First-principles data

r2SCAN gives V3TiO8 [Pmmm] a DOS near EF (about ±0.4 eV) of 0.422 states/eV per atom, a spin polarization near the Fermi level of 99.62 % and a maximum spin magnetic moment on a single atom of 0.932 μB.
PBE+U gives GaAg2V3O8 [C2/m] a lattice parameter a of 10.59 Å, a lattice constant b of 6.212 Å, a c lattice constant of 6.415 Å and an angle β between the conventional lattice vectors a and c of 126.4 deg.
PBE predicts that PtAs2 [C2/c] has a cell volume per atom of 20.8 Å³ per atom. As measured, PtAs2 (Pa-3) has a volume of 17.70 Å³/atom (diffraction).
r2SCANh gives ZrSiO4 [P-4m2] a calculated band gap of 3.71 eV. As measured, ZrSiO4 (phase not stated) has a band gap of 6.5 eV.
r2SCAN gives PHF2 [P212121] (at 3 GPa) a calculated band gap of 2.86 eV.
PBE gives Al9Ir2 [P2_1/c] (-2.4% uniaxial deformation along [001]) a cell volume per atom of 16.2 Å³ per atom. In experiments on unstrained Al9Ir2 (P21/c), the volume is 16.23 Å³/atom (diffraction).
PBEsol+D3(BJ) predicts that InGa5P3As3 [Cm] (-0.75% biaxial strain in the (001) plane) has a conduction-band effective mass of 0.09 m0.
PBEsol predicts that TlCl [Cmcm] has an E_f of -0.96 eV per atom. Measurements on TlCl (Pm-3m) find a formation enthalpy of -204.1 kJ/mol, or -1.058 eV/atom (298 K).
PBEsol gives GaSc2Y3N6 [P3m1] a cell volume per atom of 12.4 Å³ per atom.
r2SCAN gives Cr3Ga [Pm-3n] an E_f of 0.15 eV per atom. Experiment gives it a formation enthalpy of -47.1 kJ/mol (give or take 0.019, by high-temperature direct synthesis calorimetry).
SCAN gives PdNi3Sn4 [Pm] (+3% biaxial strain in the (100) plane) a DOS near EF (about ±0.2 eV) of 0.336 states/eV per atom.
PBE gives Cr4AlCuS8 [F-43m] (+0.75% equibiaxial strain in (001)) a net magnetization of 0.86 μB per atom.